DFT-PBEsol gives Nb<sub>5</sub>VRhNi (space group Pmm2, #25) a volume of 15.7 Å³ per atom.
DFT (r2SCAN) gives Hf<sub>3</sub>WO<sub>8</sub> (space group P-4m2, #115) a volume of 10.7 Å³ per atom.
DFT-PBEsol gives Y<sub>3</sub>AlO<sub>6</sub> (space group R3, #146) (at 9 GPa) a volume of 11.8 Å³ per atom.
PET-OMat-S (machine-learned potential) gives Pt2Cu4Al (space group R3m) a volume of 13.6 Å³ per atom.
SevenNet-l3i5 (machine-learned potential) predicts that Ir3Al (space group I4/mcm) (at 15 GPa) has a volume of 13.6 Å³ per atom.
DFT-PBEsol gives Fe<sub>2</sub>Co<sub>5</sub>Ni<sub>3</sub> (space group P3m1, #156) a volume of 10.5 Å³ per atom.
PET-OMAD-S (machine-learned potential) gives Ti<sub>5</sub>Te<sub>4</sub> (space group I4/m, #87) (at 0.5 GPa) a volume of 20.6 Å³ per atom. Measurements on Ti5Te4 (I4/m) at ambient pressure find a volume of 21.65 Å³/atom (diffraction).
DFT (r2SCAN) gives Ti5W2 (space group I4/mmm) a volume of 16.9 Å³ per atom.
SCAN gives InB<sub>6</sub>As<sub>7</sub> (space group R3, #146) a volume of 15.2 Å³ per atom.
DFT (r2SCAN) gives HfTa<sub>4</sub>C<sub>3</sub>N (space group Cm, #8) (+1% uniaxial strain along [100]) a volume of 12.4 Å³ per atom.
PET-OMat-S (machine-learned potential) gives La<sub>3</sub>Ru<sub>2</sub>Zn<sub>4</sub> (space group C2/m, #12) a volume of 22.3 Å³ per atom.
r2SCAN+D3(BJ) gives C<sub>16</sub>H<sub>4</sub>Cl<sub>4</sub>N<sub>4</sub> (space group P-1, #2) a volume of 12.5 Å³ per atom. As measured, C16H4Cl4N4 (P-1) has a volume of 12.89 Å³/atom (296 K, diffraction).
HSE06+D3 gives C6H4F8N2O6 (space group P-1) (-0.8% biaxial strain in the (100) plane) a volume of 10.6 Å³ per atom. Experimentally, unstrained C6H4F8N2O6 (P-1) has a volume of 11.69 Å³/atom (293 K, diffraction).
LAK predicts that SrGa<sub>2</sub> (strontium digallide) (space group P6/mmm, #191) (+1.5% uniaxial strain along [1-100]) has a volume of 26.8 Å³ per atom.
SevenNet-0 (machine-learned potential) predicts that Rb<sub>2</sub>CaH<sub>4</sub> (space group I4/mmm, #139) has a volume of 21.5 Å³ per atom. Measurements on it find a volume of 21.43 Å³/atom (diffraction).
DFT (r2SCAN) gives Rh<sub>6</sub>FeIr (space group P-3m1, #164) a volume of 13.7 Å³ per atom.